## A15 Nb$_3$Au, -3.6% biaxial strain in the (001) plane
DFT (PBEsol) results
V/N: 17 Å³ per atom
experiment: unstrained Nb3Au (Pm-3n): volume 17.66 Å³/atom (diffraction)